MgV2O6 (space group C2/m) by RS-DDH -> theoretical smallest direct gap 5.216 eV
IrPS (space group #198), +1.2% [001] uniaxial strain by HSE -> theoretical smallest direct gap 3.192 eV, energy relative to the unstrained cell 3.008 meV/atom, uniaxial stress, positive in tension 5.327 GPa
PtS₂Cl₆ (space group #2), under 4 GPa by HSE06+D3(BJ) -> theoretical smallest direct gap 3.023 eV
ZrSSe (space group #156) by PBE0 -> theoretical smallest direct gap 2.746 eV
LiCa₂AgBr₆ (space group #146), +3% [11̄00] uniaxial strain by GLLB-SC -> theoretical smallest direct gap 5.622 eV
GaBNAs (space group #187) by DFT-LDA -> theoretical smallest direct gap 0.385 eV
SrPbC₄N₄S₄ (space group #5), in the BaPbC₄N₄S₄ lattice by BEEF-vdW -> theoretical smallest direct gap 2.996 eV
GaAl₂N₃ (space group #71), under biaxial strain of +1.5% in the (010) plane by r²SCAN -> theoretical smallest direct gap 3.304 eV [measured: GaAl2N3 (alloy, P63mc): band gap = 4.87 eV (film, optical transmittance and reflectance)]
MgCdZn2S4 (space group I-42m) by DD-RSH-CAM -> theoretical smallest direct gap 3.901 eV
Cu₂HgGeS₂Te₂ (space group #5), under biaxial strain of -2% in the (010) plane by HSE -> theoretical smallest direct gap 0.693 eV, energy relative to the unstrained cell 4.342 meV/atom, mean in-plane stress, positive in tension -1.450 GPa
InGa₂TeSe₂ (space group #156), under biaxial strain of +2.4% in the (0001) plane by rVV10 (remark: doubtful: the gap is so narrow that the bands may be crossed or inverted) -> theoretical smallest direct gap 0.100 eV
La₃AuS₆ (space group #2), under biaxial strain of -3.6% in the (001) plane by PBE0 -> theoretical smallest direct gap 2.529 eV, energy relative to the unstrained cell 23.30 meV/atom, mean in-plane stress, positive in tension -4.088 GPa